Mg$_{4}$Se$_{3}$Te (Cm), -1% uniaxial strain parallel to [010] / mBJ / computed minimum direct band gap 3.164 eV
LiAlO2 (Pna21) / HSE06 / computed minimum direct band gap 7.097 eV
calcium fluorotitanate (CaTiF$_{6}$) (Fm$\bar{3}$m), -1% uniaxial strain parallel to [110] / HSE06 / computed minimum direct band gap 7.068 eV
chromium disilicide (CrSi$_{2}$) (Fddd), +3% (001) biaxial strain, out-of-plane dimension fixed / r2SCAN (remark: doubtful: the gap is so narrow that the bands may be crossed or inverted) / computed minimum direct band gap 0.535 eV; vs measured: unstrained CrSi2 (P6222): smallest direct gap 0.67 eV (optical absorption)
SnGeO$_{4}$ (Pmmm), +1.5% uniaxial strain parallel to [100] / DD-r²SCANH / computed minimum direct band gap 3.750 eV
copper aluminum telluride (CuAlTe$_{2}$) (I$\bar{4}$2d), at a pressure of 0.5 GPa / DD-r²SCANH / computed minimum direct band gap 2.250 eV; vs measured: CuAlTe2 (I-42d) at ambient pressure: band gap 2.06 eV
Mg$_{2}$SeTe (I$\bar{4}$2d), +1.2% equibiaxial strain in (001) / HSE06 / computed minimum direct band gap 3.131 eV
MgCd$_{4}$SSe$_{4}$ (R3m), constrained to the MgZn$_{4}$SSe$_{4}$ lattice / PBEsol0 / computed minimum direct band gap 2.777 eV
HfSnPtSe$_{6}$ (R3), at a pressure of 3 GPa / HSE12s / computed minimum direct band gap 1.611 eV
YBiV$_{2}$O$_{8}$ (I$\bar{4}$m2) / vdW-DF3-opt2 / computed minimum direct band gap 3.052 eV; vs measured: Bi0.5Y0.5VO4 (alloy, I41/amd): band gap 2.7 eV (diffuse reflectance onset)
calcium dioxide (CaO$_{2}$) (C2/c), +3% uniaxial strain parallel to [010] / HSE06 / computed minimum direct band gap 5.350 eV
Y$_{4}$Se$_{3}$SCl$_{4}$ (Fmm2), +0.75% [100]/[001] shear strain / DSH / computed minimum direct band gap 4.269 eV
8H-carborundum / HSE06 / computed minimum direct band gap 3.880 eV; vs measured: SiC (cubic, F-43m): smallest direct gap 6.0 eV (300 K)
r-boron nitride (R3m), -1% uniaxial strain parallel to [11$\bar{2}$0] / HSE06 / computed minimum direct band gap 6.152 eV; vs measured: BN (hexagonal (h-BN), P63/mmc): smallest direct gap 6.45 eV (film, doped, 300 K, photocurrent excitation spectroscopy)
Na$_{2}$LaBiTeS$_{3}$ (Pm), +1% axial strain along [001] at fixed cross-section / HSE06 / computed minimum direct band gap 2.673 eV
Cd4ZnSTe4 (R3m), -1% biaxial strain in the (11-20) plane / HSE06 / computed minimum direct band gap 1.174 eV / total energy per atom referenced to zero strain 1.512 meV/atom / average in-plane stress (σ$_{xx}$ + σ$_{yy}$)/2 (tensile > 0) -0.758 GPa
NaAgYInI$_{6}$ (R3), +1% equibiaxial strain in (0001) / HSE06 / computed minimum direct band gap 3.373 eV / total energy per atom referenced to zero strain 0.532 meV/atom / average in-plane stress (σ$_{xx}$ + σ$_{yy}$)/2 (tensile > 0) 0.213 GPa
MgCdSi$_{2}$P$_{4}$ (I$\bar{4}$) / SCAN / computed minimum direct band gap 1.733 eV
ZrTiS6 (Pm) / DD-RSH-CAM / computed minimum direct band gap 1.675 eV
TaMnIrAl (F$\bar{4}$3m) / HSE06 / computed minimum direct band gap 1.488 eV
Cu$_{2}$AlBSe$_{4}$ (I$\bar{4}$), -3% uniaxial strain parallel to [001] / GW (G0W0 from r²SCAN) / computed minimum direct band gap 2.160 eV
CaFe$_{2}$S$_{4}$ (I4/m) / GW (G0W0 from r²SCAN) / computed minimum direct band gap 2.795 eV
PbBi2S4 (R-3m), on the lattice of CaBi2S4 / HSE06 / computed minimum direct band gap 1.224 eV
Ga$_{3}$BP$_{4}$ (R3m), +1% uniaxial strain parallel to [0001] / BEEF-vdW / computed minimum direct band gap 0.750 eV